Calculated properties

cubic iron monoselenide (Fm-3m) by PET-OMat-S (machine-learned potential) (remark: not the ground state) => elastic-constant Debye temperature T_D 154.9 K [measured: FeSe (P4/nmm): Debye temperature 223 K (in the orthorhombic phase below about 90 K, from the low-temperature heat capacity, on a single crystal)]